DFT results

According to strained cells' stresses (r2SCAN+rVV10), zinc telluride has a longitudinal elastic modulus (AMSET input) of 86 GPa.
According to DFT-HSE06, Na8BeAl4Si7O24Cl2 [P-4, No. 81] has a theoretical smallest direct gap of 6.15 eV.
According to DFT-r2SCAN, Gd3Y13O24 [P1, No. 1] has a maximum longitudinal piezoelectric strain coefficient of 0.2 pC/N, a maximum longitudinal piezoelectric constant e33 of 0.04 C/m², a maximum effective transverse piezoelectric coefficient e31,f of 0.01 C/m², a dh of 0.2 pC/N and a maximum shear piezoelectric coefficient of 0.2 pC/N.
According to r2SCAN+rVV10, Zn4TeS3 [R3m, No. 160] has a volume of 21.4 Å3/atom.
According to AMSET without the carriers' screening of phonons (r2SCAN's bands fitted to HSE06's, with spin-orbit coupling), CuGa2AsTe2 [I-4m2, No. 119] has an AMSET-calculated electron mobility μe at 300 K of 3992 cm²/Vs, a (S²σ)_max (n-type, T = 300 K, AMSET) of 18.0 μW/(cm K²), an n-type Seebeck coefficient S (10¹⁹ cm⁻³, 300 K, AMSET) of -108 μV K⁻¹, a peak dimensionless figure of merit for electron carriers at 300 K with an assumed phonon thermal conductivity κph of 0.26, an electron mobility μe at 300 K along the second-highest-mobility axis (AMSET) of 4196 cm²/Vs and an electron POP scattering rate at 300 K (undoped crystal) of 4.6 per ps.
At the DFT-r2SCAN level, YVB4 [Pbam, No. 55] shows a D_calc of 5.07 g cm⁻³, an energy relative to competing phases of -19 meV/atom, a cohesive energy of the solid of 6.34 eV atom⁻¹ and a N(EF) of 0.18 per eV per atom.
At the r2SCAN+rVV10 level, the (011) surface of orthorhombic GeS2 [Fdd2] shows an E_surf of 0.29 J/m^2.
At the DFT-r2SCAN level, Fe13Ge2(023) surface [P-1, No. 2] shows a work function φ of 4.70 eV.
According to DFT-HSE06, zircon-type scandium orthophosphate [I4_1/amd, No. 141] has a theoretical electronic band gap of 6.73 eV. Experimentally, ScPO4 (I41/amd) has an optical gap of 7.0 eV (single crystal, excitonic).
According to DFT-r2SCAN, Sc4AsSe3(001) surface [I4/mmm, No. 139] has an E_surf of 0.56 J/m^2.
At the DFT-r2SCAN level, Ga2AlN3 [Cmc2_1, No. 36] (temperature: 300, grain: 20) shows a κL,c(300 K) from DFT (r2SCAN) + phonon BTE of 123.09 W/(m K).
According to r2SCAN+rVV10, Ta4Nb4Ru(10-11) surface [R3, No. 146] has an E_surf of 3.08 J/m^2.
According to r2SCAN+rVV10, ScRh6P4 [P-6, No. 174] has a magnetization M of 0.00 μB per atom.
At the DFT-HSE06 level, orthorhombic scandium tungstate shows a theoretical smallest direct gap of 5.85 eV, a D_calc of 4.37 g cm⁻³ and an energy relative to competing phases of -56 meV/atom. In the lab, it shows a density of 4440 kg/m³.
According to DFT-r2SCAN, YMgIn [P-62m] has a volume of 25.4 Å3/atom.
At the r2SCAN+U level, sodium vanadium jarosite (NaV3(SO4)2(OH)6) shows a formation energy per atom of -1.80 eV atom⁻¹.
At the DFT-r2SCAN level, YZrSn [P4/nmm, No. 129] shows a bulk modulus B of 78 GPa.
At the Boltzmann equation in r2SCAN+rVV10 level, InSnTe [R-3m, No. 166] shows a proportion of κL due to wave-like phonon tunnelling at 300 K (Boltzmann equation, r2SCAN) of 0.78 %, a κL,max/κL,min (r2SCAN+vdW, 300 K) of 4.8, a smallest principal value of the lattice thermal conductivity tensor at 300 K from r²SCAN with van der Waals interactions of 1.27 W/(m K), a mean relative phonon linewidth at 300 K (dispersion-corrected r2SCAN) of 1.3 % and a direction-averaged lattice contribution to the thermal conductivity at 300 K from Boltzmann transport theory at the r2SCAN level of 4.48 W/(m K).
According to DFT-r2SCAN, BaPtAs2 [Cmcm, No. 63] has a formation energy per atom of -0.97 eV atom⁻¹.
At the DFT-HSE06 level, half-Heusler ScPtSb shows a theoretical electronic band gap of 0.96 eV.
At the DFT-r2SCAN level, La2Fe2Ni15 [R-3m, No. 166] shows a magnetization M of 0.70 μB per atom.
According to DFT-r2SCAN, monoclinic lithium metatitanate has a theoretical smallest direct gap of 3.74 eV.
At the PBEsol, with HSE06's band energies level, Li2MgSiTe4 [I-42m, No. 121] shows a share of electron resistivity from LA and TA phonon scattering (nearest 5%) of 5 %, an electron transport lifetime τtr of 33 fs, a best-axis electron mobility from a full-matrix-element calculation of 150 cm²/Vs, an n-type Seebeck coefficient magnitude predicted by that model for 10¹⁸ carriers/cm³ of 390 μV K⁻¹, a conduction-band density-of-states mass from the HSE06 band structure of 0.67 m_0 and a basal-plane electron mobility (tetragonal, trigonal or hexagonal crystal) of 150 cm²/Vs.
According to r2SCAN+rVV10, BaMg5Bi4 [P-3m1, No. 164] has a D_calc of 5.93 g cm⁻³, an energy relative to competing phases of 7 meV/atom and a cohesive energy of the solid of 2.69 eV atom⁻¹.
According to strained cells' levels (r2SCAN, without spin-orbit coupling), Cu2ZnSiTe2S2 [C2] has an electron deformation potential of 5.6 eV.
According to r2SCAN+rVV10, PdCd [P4/mmm] has a volume of 16.7 Å3/atom. When it is measured, the volume is 16.64 Å³/atom (diffraction).
At the DFT-r2SCAN level, Ca2NiAlO5 [Ima2] shows an intermediate-to-maximum principal plasma frequency ratio of 0.79, a flat-surface absorptance averaged over the solar spectrum of 81 %, a visible light transmittance of a film 10 nm thick of 77 %, a plasmonic FOM (−Re ε/Im ε) at 633 nm of 0.00, a reflectance R at λ = 633 nm of 23 % and a difference in reflectivity between polarization directions at a wavelength of 633 nm of 17 points.
According to DFT-r2SCAN, SrIrGe3 [I4mm, No. 107] has a modulus of rigidity (G) of 46 GPa and a Young's modulus of 119 GPa.
At the DFT-r2SCAN level, Cu4Te5S(100) surface [Pmmn, No. 59] shows an E_surf of 0.22 J/m^2.
At the HSE06, on the structure from r2SCAN+U, of the electrons alone, at long wavelengths level, NaFe2Mo3O12 [P-1, No. 2] shows an optical anisotropy Δn of 0.131 and an optical refractive index of 1.931.
At the r2SCAN+rVV10 level, V5GeB2 [I4/mcm] shows a D_calc of 6.44 g cm⁻³, an energy relative to competing phases of -27 meV/atom, a cohesive energy of the solid of 5.84 eV atom⁻¹ and a N(EF) of 0.43 per eV per atom.
At the r2SCAN+U with independent particles and r2SCAN+U's gap level, iron dititanate [Cmcm, No. 63] shows an ε∞ (IPA) of 5.50, an abs. coeff. (589 nm) of 4.05 per μm and a maximum theoretical power conversion efficiency (PCE) of a solar absorber layer 30 nm thick of 5.1 %.